{"formula": "rhombohedral Sc2Zn2O5", "sg": "R3m, #160", "case": "neutral oxygen vacancy (site 1 of 5), simulation box of 36 atoms", "xc": "HSE06", "theoretical widest gap near the Fermi level [eV]": 1.754, "theoretical gap between filled and empty levels [eV]": 1.648}
{"formula": "tetragonal Na3SbO4", "sg": "P4122, #91", "xc": "MN15-L", "theoretical band gap [eV]": 3.02}
{"formula": "cubic NbIrCu4", "sg": "F-43m, #216", "case": "palladium on the copper site, 1 in every 16 substituted", "xc": "HSE06", "remark": "doubtful: it includes the strain energy of another functional's geometry", "substitution energy [eV]": 0.20}
{"formula": "monoclinic La2Ni", "sg": "C2/m, #12", "case": "neutral nickel vacancy, simulation box of 30 atoms", "xc": "PBEsol", "density of states within about 0.4 eV of the Fermi level [states/eV per atom]": 1.221}
{"formula": "MgMnHfSe4", "sg": "Imma", "xc": "B3PW91", "theoretical widest gap near the Fermi level [eV]": 1.214, "theoretical gap between filled and empty levels [eV]": 1.214, "largest spin moment on one atom [μB]": 4.458}
{"formula": "BaPdZn2", "sg": "Cmcm", "case": "(001) surface, 11.3 Å film", "xc": "HSE06", "density of states within about 0.2 eV of the Fermi level [states/eV per atom]": 0.405}
{"formula": "Hf4ZrSc3Al12", "sg": "P1", "xc": "PET-OMat-S (machine-learned potential)", "formation energy [eV/atom]": -0.44}
{"formula": "monoclinic Ca3Ir2Ge4", "sg": "C2/m, #12", "xc": "SevenNet-l3i5 (machine-learned potential)", "shear modulus (Hill average) [GPa]": 24.99, "Young's modulus (Hill average) [GPa]": 66.97, "Poisson's ratio (Hill average)": 0.340, "longitudinal speed of sound in a polycrystal [km/s]": 3.850, "transverse speed of sound in a polycrystal [km/s]": 1.895, "elastic Debye temperature [K]": 229.3}
{"formula": "hexagonal TiZn3", "sg": "P63/mmc, #194", "case": "(0001) surface, t_film = 10.7 Å", "xc": "PBEsol", "work function [eV]": 4.06}
{"formula": "CsCl2", "sg": "C2/m", "case": "(010) surface, 4.7 Å film", "xc": "HLE16", "ionization potential [eV]": 7.60}
{"formula": "roquesite (CuInS2)", "xc": "r²SCAN", "formation energy [eV/atom]": -0.66, "observed": "formation enthalpy -222 kJ/mol (give or take 0.034, from 902 to 1,110 K, by Knudsen-cell mass spectrometry)"}
{"formula": "trigonal Pd2Ge", "sg": "P31m, #157", "case": "gold on the palladium site (11-fold site), 1 in every 18 substituted", "xc": "WC", "density of states within about 0.4 eV of the Fermi level [states/eV per atom]": 0.205}